Simulation summary

formula & symmetry & system & functional & remark & result & measured \\
\hline
LiNbO3-type zinc metatitanate & R3c & - & r²SCAN & - & rate of change of the top mode's frequency with pressure 3.6 cm-1/GPa; Grüneisen constant of the highest-frequency vibration 0.90; minimum phonon Gruneisen parameter with a low-frequency cutoff of 50 cm-1 -0.26; bulk modulus (K) 192 GPa & - \\
lithium barium cadmium germanide (Li2BaCd2Ge2) & R-3m & - & r2SCAN + SOC & The undoped crystal's own electrons and holes change the coefficient by 10 μV/K or more up to 10²¹ per cm³ at 300 K, up to 10²¹ at 600 K and up to 10²¹ at 900 K, and the second set's often at heavier doping and lower temperature too. Those values, of which some even have their sign reversed, hang on the overlap, and on giving electrons and holes the same relaxation time. r2SCAN can close a real gap. HSE06 gives these bands no gap & σa/τ (undoped, 300 K) 170 ×10¹⁸ per Ω m s; σa/τ (undoped, 600 K) 170 ×10¹⁸ per Ω m s; σa/τ (undoped, 900 K) 170 ×10¹⁸ per Ω m s; σc/τ (undoped, 300 K) 91 ×10¹⁸ per Ω m s; σc/τ (undoped, 600 K) 91 ×10¹⁸ per Ω m s; σc/τ (undoped, 900 K) 92 ×10¹⁸ per Ω m s & - \\
GST-124 & Pbam & - & r2SCAN+rVV10 & - & phonon free energy at 50 K 16 meV atom⁻¹; phonon free energy at 100 K 7 meV atom⁻¹; phonon free energy at 200 K -26 meV atom⁻¹; phonon free energy at 298 K -71 meV atom⁻¹; phonon free energy at 600 K -252 meV atom⁻¹; phonon free energy at 1000 K -553 meV atom⁻¹ & - \\
CaLa2Se4 & I-42d & - & r2SCAN+rVV10 & without LO-TO splitting & highest phonon wavenumber at q = 0 (without LO–TO splitting) 189 cm-1 & - \\
Sr-Mg-Au compound SrMg2Au & Cmcm & - & r²SCAN & - & phonon free energy at 50 K 24 meV atom⁻¹; phonon free energy at 100 K 18 meV atom⁻¹; phonon free energy at 200 K -6 meV atom⁻¹; phonon free energy at 298 K -42 meV atom⁻¹; phonon free energy at 600 K -195 meV atom⁻¹; phonon free energy at 1000 K -459 meV atom⁻¹ & - \\
YSc3O6 & P21/m & - & r²SCAN & - & rate of change of band-gap energy with temperature at 300 K -0.23 meV/K; zero-point renormalization of the band gap -394 meV; Eg(300 K) − Eg(static lattice) -414 meV; band gap shift ΔEg at 300 K relative to 0 K -20 meV; average electronic dielectric constant 4.50 & - \\
copper zinc aluminum telluride (CuZn2AlTe4) & I-42m & - & r2SCAN+rVV10 and r2SCAN & signs depend on the cell's orientation & piezoelectric stress coefficient e14 -0.03 C/m²; piezoelectric stress coefficient e36 -0.04 C/m² & - \\
calcium metastannate & Cmcm & - & r²SCAN & - & phonon free energy at 50 K 64 meV atom⁻¹; phonon free energy at 100 K 63 meV atom⁻¹; phonon free energy at 200 K 55 meV atom⁻¹; phonon free energy at 298 K 40 meV atom⁻¹; phonon free energy at 600 K -44 meV atom⁻¹; phonon free energy at 1000 K -211 meV atom⁻¹ & - \\
pyrochlore Pt2Y2O7 & - & - & r²SCAN & - & ε_inf 6.37; ε_ion 7.82; n 2.52; linear birefringence 0.000; reflectivity below the band gap 0.187; electronic polarizability volume 20.2 Å³ per formula unit & - \\
BaSrMgBi2 & Cmc21 & at 300 K & r2SCAN+rVV10 & - & cubic force at classical thermal amplitudes (% of harmonic) 19; four-phonon share of heat-carrying phonon scattering in per cent 12; wave-like tunneling share of κL in percent 4 & - \\
ordered Ga0.75Al0.25N & Cm & - & r²SCAN & signs depend on the cell's orientation & piezoelectric stress coefficient e11 0.40 C/m²; piezoelectric stress coefficient e12 -0.40 C/m²; piezoelectric stress coefficient e13 -0.03 C/m²; piezoelectric stress coefficient e15 0.57 C/m²; piezoelectric stress coefficient e24 -0.18 C/m²; piezoelectric stress coefficient e26 -0.26 C/m² & - \\
BaSn5 & P6/mmm & - & PBEsol + SOC & - & high-energy cut-off of the phonon spectrum 17 meV & - \\
ordered Ba0.5Ca0.5Al2O4 & Imm2 & holes in the valence band & HSE06 + SOC & The holes are so heavy that they may hop rather than move in bands, which the calculation assumes & maximum PF/τ at 300 K 12 ×10¹⁰ W/(m K² s); maximum PF/τ at 600 K 17 ×10¹⁰ W/(m K² s); maximum PF/τ at 900 K 19 ×10¹⁰ W/(m K² s) & - \\
strontium scandium oxide (Sr2Sc2O5) & C2/m & n-type conduction & HSE06 + SOC & - & maximum PF/τ at 300 K 12 ×10¹⁰ W/(m K² s); maximum PF/τ at 600 K 33 ×10¹⁰ W/(m K² s); maximum PF/τ at 900 K 55 ×10¹⁰ W/(m K² s) & - \\
plumbous oxide & Aem2 & - & r2SCAN+rVV10 & - & volume 18.7 Å3/atom & PbO (P4/nmm): volume 19.84 Å³/atom (diffraction) \\
vanadium monotelluride & P4/nmm & temp. 300 K & r2SCAN+rVV10 & - & frequency at 50% cumulative lattice thermal conductivity 47 cm-1; frequency at 90% cumulative lattice thermal conductivity 211 cm-1 & - \\